First-principles data

Crystal; Symmetry; System; Theory; Computed smallest direct gap [eV]; measured
WSe2; -; sheet; HSE06@PBE; 2.263; -
KBr; Pm-3m; -; PBE; 4.172; KBr (Fm-3m): band gap 7.4 eV
monoclinic Ge4SSe2Te; Pm, No. 6; uniaxial [010] strain of -3%; PBE0@PBE; 1.991; -
orthorhombic ZrTi3O8; Cmmm, No. 65; (010)-plane biaxial strain: -2.4%; PBEsol0; 4.328; -